Computed values

hybrid DFT (HSE06) gives a neutral O-site vacancy (site 6 of 8) in monoclinic Na$_2$Te$_3$Mo$_3$O$_{16}$ in C2, monoclinic (simulation box of 24 atoms) (remark: doubtful: the run may have ended in a false, metastable or unconverged electronic or spin state) a calculated largest E$_g$ near the Fermi energy of 2.330 eV, a calculated E$_{LUMO}$ − E$_{HOMO}$ of 2.330 eV and a cell spin magnetic moment of 2 μB. In experiments on undoped Na2Te3Mo3O16 (C2), the band gap is 2.95 eV.
hybrid DFT (HSE06) predicts that the tetragonal Co$_3$Zn(110) surface in P4/mmm, tetragonal (slab thickness = 5.3 Å) (remark: doubtful: it includes the strain energy of another functional's geometry) has an E$_{surf}$ of 1.50 J m⁻².
DFT (PBEsol) predicts that Fe substituting for Ir in ZrIrP in P31m (1 in 9) has an energy of substitution of 0.04 eV.
DFT (LDA) gives a (001)-oriented film of Sc$_2$NiAl$_4$Si$_2$ (approximately 9 Å thick, indexed in the ordered unit cell, with Lu on the outermost Sc sites) a calculated electronic band gap of 0.00 eV.
DFT (LDA) predicts that a neutral S-on-As antisite in a sheet of MnAsS4 (36-atom cell) has a density of states N(E) averaged over approximately E$_F$ ± 0.4 eV of 0.316 states/eV per atom, a degree of spin polarisation around E$_F$ of -36.58 %, a cell spin magnetic moment of 12.9 μB and a largest local magnetic moment (spin contribution) of 2.421 μB.
DFT (r2SCAN) gives monoclinic Nb$_6$Mo$_5$Al in C2/m, monoclinic a density of states N(E) averaged over approximately E$_F$ ± 0.4 eV of 0.617 states/eV per atom.
rVV10 predicts that a nanosheet of monoclinic Bi$_5$SbS$_3$Te$_6$ in Cm, monoclinic (1-layer-thick film) has a cleavage energy E$_{cl}$ of 0.38 J m⁻².
hybrid DFT (HSE06) predicts that rhombohedral Sc$_5$AgSe$_6$S$_2$ in R3m, rhombohedral has an enthalpy of mixing ΔH$_{mix}$ from the F$\bar{4}$3m end members Sc$_5$AgS$_8$ and Sc$_5$AgSe$_8$ of 3.746 meV per atom.
DFT (PBEsol) gives the monoclinic BiAs$_3$Se$_6$(100) surface in P2$_1$/m, monoclinic (slab thickness = 21.9 Å) a mean distance to the closest neighbouring atom of 2.553 angstrom, a geometric slab thickness excluding atomic radii of 19.95 angstrom and a minimum atomic pair distance r$_{min}$ of 2.373 angstrom.
PET-MAD-S 1.6 (machine-learned potential) predicts that BaAl2S4 in P4/nbm has a ΔE$_f$ of -1.76 eV/atom.
hybrid DFT (HSE06) predicts that the neutral aluminum self-interstitial in Y4AlCl5 in P-1 (pure-element reservoirs, 30-atom supercell) (remark: doubtful: it includes the strain energy of another functional's geometry) has an energy of formation of 1.24 eV.
MACE-MPA-0 (machine-learned potential) predicts that tetragonal AcZnAsO in P4/nmm, tetragonal has a min. optical phonon freq. at Γ (imag. as negative) of 55.40 cm^-1.
LDA+U predicts that hexagonal TbPtP in P$\bar{6}$m2, hexagonal has a density of states N(E) averaged over approximately E$_F$ ± 0.2 eV of 0.380 states/eV per atom, an average electron speed at the Fermi level of 4.836 10⁵ m/s, a degree of spin polarisation around E$_F$ of -2.05 % and a largest local magnetic moment (spin contribution) of 5.945 μB.
hybrid DFT (HSE06) predicts that the (110) surface of MoCo2Al in P4/mmm (3.8 Å film) has a calculated electronic band gap of 0.00 eV.
DFT (r2SCAN) predicts that a neutral In vacancy in Mg6LaIn2 in P4/mmm (36-atom cell, from the pure elements) has an energy of formation of 1.29 eV.
DFT (r2SCAN) gives RaAg2SnSe4 in I222 an electron effective mass m* of 0.27 m_0.
DFT (r2SCAN) predicts that a substitutional In impurity at the Al site in tetragonal Rh$_2$PtAl in I$\bar{4}$m2, tetragonal (substitution level 1/8) has a lattice parameter along the a axis of 3.876 angstrom, a cell length c of 7.587 angstrom, a mean distance between the dopant and its 12 nearest neighbours of 2.782 angstrom and a relative change in volume per atom of 1.293 %.
hybrid DFT (HSE06) gives a substitutional Lu dopant in α-Cr (substitution level 1/32) a density of states N(E) averaged over approximately E$_F$ ± 0.4 eV of 0.419 states/eV per atom.
PBEsol0 predicts that tugtupite (Na$_4$BeAlSi$_4$O$_{12}$Cl) has a calculated largest E$_g$ near the Fermi energy of 7.152 eV and a calculated E$_{LUMO}$ − E$_{HOMO}$ of 7.152 eV.
hybrid DFT (HSE06) gives Ga9Al6P3As10Te2 in P1 (close pair) (remark: doubtful: it includes the strain energy of another functional's geometry) a pair association energy (negative favors association) of 0.106 eV.
DFT (r2SCAN) gives tetragonal Y$_5$ScAl$_4$ in P4/mmm, tetragonal an atomic volume of 24.6 Å³/atom.
hybrid DFT (HSE06) gives a substitutional Cd impurity at the Cu site in hexagonal CuCNS in P6$_3$mc, hexagonal (substitution level 1/8) a calculated largest E$_g$ near the Fermi energy of 2.075 eV and a calculated E$_{LUMO}$ − E$_{HOMO}$ of 0.000 eV. In the lab, undoped CuCNS (P63mc) shows a band gap of 3.6 eV.
hybrid DFT (HSE06) gives a neutral Te-site vacancy (site 5 of 6) in monoclinic Ge$_3$BiGaTe$_6$ in Cm, monoclinic (simulation box of 33 atoms) a density of states N(E) averaged over approximately E$_F$ ± 0.4 eV of 0.275 states/eV per atom.
r2SCANh predicts that a neutral O vacancy (site 1 of 4) in TiGe3O8 in P2/m (48-atom cell) has a calculated largest E$_g$ near the Fermi energy of 1.847 eV and a calculated E$_{LUMO}$ − E$_{HOMO}$ of 1.847 eV.